Computed values

1. CsTlI4 (space group I-4): r²SCAN mean atomic volume 49.6 Å³ per atom
2. Ba2Tl3Sn (space group P3m1): r²SCAN mean atomic volume 36.3 Å³ per atom
3. CuTe2Br (space group P2_1/c): HSE06+D3 mean atomic volume 26.8 Å³ per atom; vs experiment: volume 28.44 Å³/atom (diffraction)
4. LiCu2Zn2Ga (space group P-3m1): r²SCAN mean atomic volume 12.8 Å³ per atom
5. double perovskite La2MgGeO6: r²SCAN mean atomic volume 11.7 Å³ per atom
6. ZrCuGa2 (space group P4/mmm): GGA-PBEsol mean atomic volume 15.7 Å³ per atom
7. SrAg3Bi2 (space group P-3m1): r²SCAN mean atomic volume 26.3 Å³ per atom
8. Ca4Tl3Ge4 (space group C2/m): r²SCAN mean atomic volume 25.4 Å³ per atom
9. Li7Si2 (space group P6/mmm): r²SCAN mean atomic volume 14.8 Å³ per atom
10. Li2ZnGe (space group F-43m): r²SCAN mean atomic volume 14.2 Å³ per atom; vs experiment: volume 14.28 Å³/atom (diffraction)
11. AgCaCl3 (space group Cmcm): r²SCAN mean atomic volume 24.0 Å³ per atom
12. LaPd2Si2 (space group I4/mmm): LDA mean atomic volume 17.4 Å³ per atom
13. CsInSiS4 (space group P4/nbm): r2SCAN+rVV10 mean atomic volume 30.4 Å³ per atom
14. ordered Ga0.5Al0.5VO4 (space group Cm): r²SCAN mean atomic volume 11.0 Å³ per atom
15. KCdSb (space group P63/mmc): r2SCAN+rVV10 mean atomic volume 33.5 Å³ per atom
16. tricalcium tungstate (Ca3WO6) (space group R3): GGA-PBEsol mean atomic volume 13.2 Å³ per atom; vs experiment: Ca3WO6 (P21/c): volume 12.91 Å³/atom (diffraction)